Within DFT-r2SCAN, Mo2Ga2C (space group P63/mmc) is found to have a modulus of rigidity (G) of 94 GPa and an elastic modulus (E) of 237 GPa.
PbBi₂Sc₂SnO₁₂ (space group Cmm2, #35) was studied in r²SCAN+rVV10, where its modulus of rigidity (G) equals 77 GPa and its elastic modulus (E) equals 200 GPa.
Within DFT-r2SCAN, CoIr₃ (space group Pm-3m, #221) is found to have a modulus of rigidity (G) of 185 GPa and an elastic modulus (E) of 465 GPa.
Within r²SCAN+rVV10, Li9Pt2Ir8Te20 (space group P-3m1) is found to have a modulus of rigidity (G) of 35 GPa and an elastic modulus (E) of 88 GPa.
CaLaGe₃ (space group Cmcm, #63) was studied in DFT-PBEsol, where its modulus of rigidity (G) equals 27 GPa and its elastic modulus (E) equals 71 GPa.
MgZrN₂ (space group R3m, #160) was studied in DFT-r2SCAN, where its modulus of rigidity (G) equals 65 GPa and its elastic modulus (E) equals 173 GPa.
Within DFT-PBEsol, hexagonal magnesium diboride is found to have a modulus of rigidity (G) of 123 GPa and an elastic modulus (E) of 290 GPa. In experiments on it, the shear modulus is 115.6 GPa (polycrystal, 295 K, resonant ultrasound spectroscopy) and the Young's modulus is 385 GPa (single crystal, 60 mN load, inclusion grains in sintered sample, nanoindentation).
RaCd₃₀S₃₁ (space group R-3, #148) was studied in DFT-r2SCAN, where its modulus of rigidity (G) equals 36 GPa and its elastic modulus (E) equals 93 GPa.
Pd₁₂AuSb₃ (space group P4/mmm, #123) was studied in DFT-r2SCAN, where its modulus of rigidity (G) equals 53 GPa and its elastic modulus (E) equals 143 GPa.
hexagonal beryllium nitride was studied in r²SCAN+rVV10, where its modulus of rigidity (G) equals 190 GPa and its elastic modulus (E) equals 445 GPa.
Pr2ZrIr (space group P4/nmm) was studied in DFT-r2SCAN, where its modulus of rigidity (G) equals 19 GPa and its elastic modulus (E) equals 52 GPa.
Ni2VRe2AsO14 (space group P-31c) was studied in r²SCAN+U+rVV10, where its modulus of rigidity (G) equals 41 GPa and its elastic modulus (E) equals 102 GPa.
Within DFT (LDA), Ra7Ba25O32 (space group Pm-3m) is found to have a modulus of rigidity (G) of 38 GPa and an elastic modulus (E) of 99 GPa.
Within DFT-r2SCAN, Ti₃Mn₂Si₃ (space group P6₃/mcm, #193) is found to have a modulus of rigidity (G) of 88 GPa and an elastic modulus (E) of 221 GPa.
Within r²SCAN+U, mercuric chromate (space group C2/c, #15) is found to have a modulus of rigidity (G) of 14 GPa and an elastic modulus (E) of 36 GPa.
Within DFT-r2SCAN, W₂Ni₃Si (space group R-3m, #166) is found to have a modulus of rigidity (G) of 162 GPa and an elastic modulus (E) of 411 GPa.
Cu₂SiSe₃ (space group Cc, #9) was studied in DFT-r2SCAN, where its modulus of rigidity (G) equals 31 GPa and its elastic modulus (E) equals 81 GPa.
Within DFT-r2SCAN, Zr₄Ge₄Sb₃As (space group P4mm, #99) is found to have a modulus of rigidity (G) of 78 GPa and an elastic modulus (E) of 188 GPa.
Co₂Pt₃Ge₃ (space group Pbam, #55) was studied in DFT-r2SCAN, where its modulus of rigidity (G) equals 37 GPa and its elastic modulus (E) equals 104 GPa.
Within r²SCAN+rVV10, CsSe3S3 (space group P1) is found to have a modulus of rigidity (G) of 5 GPa and an elastic modulus (E) of 12 GPa.
Within r²SCAN+U, LiNd₃CuHf(SO₄)₄(TeO₃)₄ (space group P1, #1) is found to have a modulus of rigidity (G) of 20 GPa and an elastic modulus (E) of 52 GPa.
Within r²SCAN+rVV10, lead(II) iodide (space group I4₁/amd, #141) is found to have a modulus of rigidity (G) of 9 GPa and an elastic modulus (E) of 23 GPa. Experiment gives PbI2 (CdI2 type, P-3m1) a shear modulus of 6.59 GPa (298 K, Hill average from single-crystal constants, Brillouin scattering).
Within DFT-r2SCAN, K₂BeS₂ (space group Ibam, #72) is found to have a modulus of rigidity (G) of 16 GPa and an elastic modulus (E) of 41 GPa.
Y₄Sc₃Pd₄ (space group Cmc2₁, #36) was studied in DFT-r2SCAN, where its modulus of rigidity (G) equals 14 GPa and its elastic modulus (E) equals 39 GPa.
HfNb₃Se₂ (space group Cm, #8) was studied in DFT-r2SCAN, where its modulus of rigidity (G) equals 51 GPa and its elastic modulus (E) equals 129 GPa.
Within DFT-r2SCAN, olivine-type Ca₂SiSe₄ is found to have a modulus of rigidity (G) of 17 GPa and an elastic modulus (E) of 44 GPa.
Within r²SCAN+rVV10, Mg₂SbI (space group I-42d, #122) is found to have a modulus of rigidity (G) of 8 GPa and an elastic modulus (E) of 22 GPa.
Within DFT-r2SCAN, Er₅Pd₂Au (space group P4/ncc, #130) is found to have a modulus of rigidity (G) of 16 GPa and an elastic modulus (E) of 44 GPa.
CaTe2O7 (space group P212121) was studied in DFT-r2SCAN, where its modulus of rigidity (G) equals 30 GPa and its elastic modulus (E) equals 80 GPa.
Sn₂Nb₂O₇ (space group C2/c, #15) was studied in r²SCAN+rVV10, where its modulus of rigidity (G) equals 50 GPa and its elastic modulus (E) equals 129 GPa.
NaLiBe3O4 (space group I4/m) was studied in DFT-r2SCAN, where its modulus of rigidity (G) equals 83 GPa and its elastic modulus (E) equals 209 GPa.
Bi₂Sc₄N₃ (space group P-3m1, #164) was studied in DFT-r2SCAN, where its modulus of rigidity (G) equals 28 GPa and its elastic modulus (E) equals 73 GPa.